L12 Ni₃Si, -1.6% strain applied along the [111] axis | PBEsol | ⟨vF⟩ 1.675 10⁵ m/s | direction-averaged ωp 1.864 eV | in-plane Drude plasma frequency 1.867 eV | Drude plasma energy ħω_p along the c axis 1.859 eV | product of resistivity and electron mean free path, averaged over directions 24.07 10⁻¹⁶ Ω m² | basal-plane ρλ 24.26 10⁻¹⁶ Ω m²
NaNCO (R3m, No. 160), (0001)-plane biaxial strain: +1.2% | PBEsol | volume 14.5 Å^3/atom [measured: unstrained NaNCO (R3m): volume = 13.93 Å³/atom (diffraction)]
rock-salt CsH (Fm-3m) | r2SCAN | volume 32.2 Å^3/atom [measured: volume = 32.40 Å³/atom (diffraction)]
Ti (P6/mmm) | PBE | basal-plane ρλ 15.85 10⁻¹⁶ Ω m² | ρ0 × λ (∥ c) 17.56 10⁻¹⁶ Ω m²
BGaP₂ (P4̄m2, No. 115) | HSE06@PBE | calculated bandgap 1.09 eV
cristobalite-type BPO₄ | PBE | lowest ω_opt(Γ) (< 0 if imaginary) 228.4 cm-1
bcc V | r2SCAN | volume 13.3 Å^3/atom [measured: volume = 13.86 Å³/atom (diffraction)]
α-AlH₃, at p = 4.5 GPa | LDA | elastic constant C33 156.6 GPa | elastic constant C44 71.02 GPa | Poisson's ratio from the Hill-averaged bulk and shear moduli 0.141 | polycrystalline longitudinal elastic wave velocity vl 9.010 km/s | polycrystalline transverse sound velocity 5.822 km/s | Debye temperature (elastic) 989.0 K
GaBAs2 (R3m) | PBEsol (remark: doubtful: the gap is so narrow that the bands may be inverted) | average electron effective mass 0.33 m_0
inverse perovskite Ti₃InC | r2SCAN | lowest ω_opt(Γ) (< 0 if imaginary) 171.3 cm-1 | λep 0.290 | electronic MFP λe (T = 300 K) 3.901 nm
SrCa₃Te₄ (Pm3̄m, No. 221) | PBEsol | average electron effective mass 0.33 m_0
TaMo2 (I4/mmm) | PBEsol | volume 16.0 Å^3/atom